{"compound": "Al4 Ge2 La1 Ni1", "space_group": "R-3m, no. 166", "system": "neutral vacant lanthanum site, cell size N_atoms = 32", "method": "PBEsol", "density of states within about 0.4 eV of the Fermi level [states/eV per atom]": 0.349}
{"compound": "Mo1 S1 Se1", "space_group": "R3m, no. 160", "system": "ultrathin sheet, 1L", "method": "LDA", "theoretical band gap [eV]": 1.70, "experiment": "Mo1 S1 Se1 (P3m1): band gap = 1.96 eV (film, 1 layer, 13 K, scanning tunnelling spectroscopy)"}